ordered In0.5Ga0.5S0.25Se0.75, sheet, +1.2% in-plane biaxial strain by r2SCAN meta-GGA (remark: doubtful) -> E_vac − E_CBM 4.48 eV
WNbS2Te2 in P-6m2, hexagonal, sheared by +1.5% between the [11-20] and [0001] axes by r2SCAN+rVV10 -> mean distance to the closest neighbouring atom 2.616 Å, shortest S–neighbor distance in the first coordination shell 2.447 Å, maximum distance from S to its first-shell neighbors 2.449 Å
In2SeS in R3m by PBE+D3(BJ) -> elastic stiffness constant C13 13.27 GPa, elastic stiffness constant C33 35.29 GPa, elastic stiffness constant C44 10.88 GPa
NiCdO2 in R-3m, rhombohedral by MACE-MPA-0 (machine-learned potential) (remark: without LO-TO splitting) -> highest phonon wavenumber at q = 0 (without LO–TO splitting) 501 cm-1
3C-SiC in F-43m, cubic, sheared by +2.4% between the [001] and [110] axes by DFT (PBEsol) -> directionally averaged hole effective mass (harmonic mean) 0.512 mₑ, energy difference ΔE with respect to the unstrained lattice 4.536 meV per atom, stress in shear 5.851 GPa; vs experiment: unstrained SiC (3C, F-43m): hole mass 0.45 m_e
rutile HfO2, +2% biaxial strain parallel to (001) by HSE06@PBE -> calculated Eg^dir 5.610 eV; vs experiment: unstrained HfO2 (monoclinic, P21/c): smallest direct gap 5.61 eV (powder, 300 K, diffuse reflectance)
AlBa2SbO6 in P4/mmm, tetragonal by r2SCAN meta-GGA (remark: without LO-TO splitting) -> highest phonon wavenumber at q = 0 (without LO–TO splitting) 676 cm-1
ordered In0.6Ga0.4Sb0.6As0.4 in Imm2, orthorhombic by PET-OMAD-S (machine-learned potential) -> volume per atom 29.6 Å³ per atom
CdZn9 in Amm2, -0.75% biaxial strain in the (001) plane by SevenNet-0 (machine-learned potential) (remark: doubtful: it relaxed to a cell whose proportions differ from the given one's by over 8%) -> energy difference ΔE with respect to the unstrained lattice 0.243 meV per atom, avg. in-plane stress (+ = tension) -0.337 GPa
Sn6MgZnO8, sheet by HSE06 hybrid DFT (remark: doubtful) -> E_vac − E_CBM 1.86 eV
IrHfCaSrO6 in I-4, tetragonal by DFT (PBE) -> D(E) averaged from about 0.2 eV below to about 0.2 eV above EF 0.419 states/eV per atom, spin polarisation of the electronic states near the Fermi level -58.89 %, max. atomic spin moment ms 0.551 Bohr magnetons
AgIr in Cmmm, orthorhombic by LAK (remark: doubtful: it includes the strain energy of another functional's geometry) -> enthalpy of formation 0.46 eV atom⁻¹
VGaCs4As4 in I222, orthorhombic, -1.2% biaxial strain parallel to (010) by DFT (PBEsol) -> cell length a 6.143 Å, unit-cell edge length b 7.854 Å, unit cell dimension c 14.24 Å, D_calc 4.600 g/cc, mean distance to the closest neighbouring atom 2.806 Å, shortest As–neighbor distance in the first coordination shell 2.377 Å
monoclinic CoGe by DFT (PBE) -> D(E) averaged from about 0.2 eV below to about 0.2 eV above EF 0.558 states/eV per atom
AlGaO3 in Cm, monoclinic, ε_[001] = -1.5%, uniaxial by rev-vdW-DF2 -> directionally averaged hole effective mass (harmonic mean) 3.575 mₑ
YScAl2O6 in P-3m1 by DFT (PBE) -> bulk elastic modulus 182 GPa
Rh2Th in Fd-3m, cubic by SevenNet-0 (machine-learned potential) -> VRH shear modulus G 14.67 GPa, Young's modulus (Voigt–Reuss–Hill average) 42.69 GPa, elastic stiffness constant C11 161.4 GPa, elastic stiffness constant C12 157.2 GPa, elastic stiffness constant C44 39.27 GPa, VRH Poisson's ratio 0.455
NiSi in Fm-3m, cubic by DFT (PBEsol) -> volume per atom 12.8 Å³ per atom; vs experiment: NiSi (Pnma): volume 12.10 Å³/atom (diffraction)
Pd2GeBi in Cm, monoclinic, ε_[100] = -1%, uniaxial by DFT (PBE) -> cell length a 6.983 Å, unit-cell edge length b 8.548 Å, unit cell dimension c 5.437 Å, D_calc 10.59 g/cc, mean distance to the closest neighbouring atom 2.714 Å, shortest Ge–neighbor distance in the first coordination shell 2.635 Å
NiCoFe2 in P4/mmm, tetragonal, ε_[100] = -0.75%, uniaxial by rev-vdW-DF2 -> calculated band gap 0.00 eV
GaInSb2 in P3m1 by PET-OMAD-S (machine-learned potential) -> elastic stiffness constant C44 18.77 GPa
Ni2PtFe in Pmmm, orthorhombic by MACE-MPA-0 (machine-learned potential) -> volume per atom 12.6 Å³ per atom
PbCsClBr2 in P4/mmm, tetragonal by PBE+D3 (remark: without LO-TO splitting) -> highest phonon wavenumber at q = 0 (without LO–TO splitting) 154 cm-1
CsW2O6 in Fd-3m by DFT (PBEsol) -> cell length a 10.35 Å, D_calc 7.154 g/cc, mean distance to the closest neighbouring atom 2.079 Å; vs experiment: a = 10.321 Å (single crystal, 250 K, synchrotron single-crystal X-ray diffraction)